1. As₂S₂Se in R-3m: rVV10 calculated band gap 0.56 eV [experiment: As2S2Se (amorphous): optical gap 1.79 eV (298 K, glass; edge at 15% transmission, 0.178 cm thick (absorption about 8 cm-1), optical transmission)]
2. ZnHg₃SeTe₃ in R3m: DFT (r2SCAN) (remark: doubtful: the gap is so narrow that the bands may be crossed or inverted) calculated band gap 0.09 eV
3. Na₂PtBr₆ in R-3: DD-r²SCANH calculated band gap 3.35 eV
4. Ge₆SiC in P3m1: DFT (PBEsol) calculated band gap 0.00 eV
5. LaY2In3 in P4/mmm: DFT (PBEsol) calculated band gap 0.00 eV
6. Mg₄Mn₄Si₃Ge in I4mm, +0.5% uniaxial deformation along [110]: HISS (remark: not the ground state) calculated band gap 0.00 eV
7. Hg2Mg3ZnS4Se2 in Pm: r²SCANh calculated band gap 1.49 eV
8. ceria (CeO₂) in Fm-3m, under biaxial strain of +2% in the (001) plane, other dimensions fixed: hybrid DFT (HSE06) calculated band gap 3.29 eV [experiment: unstrained CeO2 (Fm-3m): band gap 3.19 eV]
9. KCuSe in Cmcm: DFT (r2SCAN) calculated band gap 2.00 eV
10. wurtzite GaN in P63mc, +2% biaxial strain in the (10-10) plane, other dimensions held: GLLB-SC calculated band gap 2.69 eV [experiment: unstrained GaN (hexagonal, P63mc): band gap 3.4 eV]
11. LiTaN2 in I-42d: DD-r²SCANH calculated band gap 3.33 eV
12. WSSe in P-3m1, under biaxial strain of -2.4% in the (0001) plane, other dimensions fixed: GW (G₀W₀@HSE06) calculated band gap 1.42 eV [experiment: WSSe (P3m1): optical gap 1.84 eV (film, 1 layer, photoluminescence band centre)]
13. MnP-type NiSi, +1% uniaxial deformation along [100]: hybrid DFT (HSE06) calculated band gap 0.00 eV [experiment: unstrained NiSi (Pnma): band gap 0 eV (metallic, no gap)]
14. LaCl₂I in R-3m: DFT (r2SCAN) calculated band gap 2.80 eV
15. InGaGe₂O₇ in Imma: DFT (PBEsol) calculated band gap 1.08 eV
16. delafossite AgGaO₂ in R-3m, uniaxial ε_[11-20] = +2%, ε_⊥ = 0: DD-r²SCANH calculated band gap 2.44 eV [experiment: unstrained AgGaO2 (α, delafossite, R-3m): band gap 2.38 eV]
17. TiO₂(B), [001]–[010] shear strain: +1.5%: DFT (PBEsol) calculated band gap 2.81 eV [experiment: TiO2 (TiO2 (B), C2/m): band gap 3.0 eV (n-type)]
18. Zn₂GeSiN₄ in I-4, (001) biaxial strain, ε = -3%: hybrid DFT (HSE06) calculated band gap 4.28 eV
19. Sr2Mg5Ga3 in Amm2: r²SCAN+D3(BJ) calculated band gap 0.00 eV
20. Ti₃S₅Se in Cm, at the lattice parameters of Hf₃S₅Se: rVV10 calculated band gap 0.32 eV
21. In2Ga2P3Bi in Cmm2: M06-SX calculated band gap 0.29 eV
22. Zr₄Rh₄BiSb₃ in P-43m: B1WC calculated band gap 1.84 eV
23. double perovskite NaLa₂TaO₆, [010]–[100] shear strain: +2.25%: BEEF-vdW calculated band gap 3.84 eV
24. Cd₂Hg₅Te₇ in R3m: rMS-RPBEl calculated band gap 0.00 eV
25. In₂GeS in I-42d: DFT (r2SCAN) calculated band gap 0.34 eV
26. wurtzite CdSe in P6₃mc, (0001) biaxial strain, ε = -0.5%: TASK calculated band gap 2.08 eV [experiment: unstrained CdSe (α, P63mc): band gap 1.74 eV (298 K)]
27. GaAlAsSb in R3m, -3% biaxial strain in the (0001) plane, other dimensions held: hybrid DFT (HSE06) calculated band gap 0.42 eV
28. Ti₄SiC₂As in P-6m2: HISS+SOC calculated band gap 0.00 eV
29. BaPdGe₃ in I4mm, -1% uniaxial deformation along [110]: optB88-vdW calculated band gap 0.00 eV
30. Cd₃HgSe₄ in R3m: hybrid DFT (HSE06) calculated band gap 0.87 eV
31. Na₄SeS in P4/mmm, m/n superlattice, m = 1, n = 1: DFT (PBEsol) calculated band gap 2.16 eV
32. SnSi5 in Imm2, -1.5% uniaxial strain along [001]: hybrid DFT (HSE06) calculated band gap 0.79 eV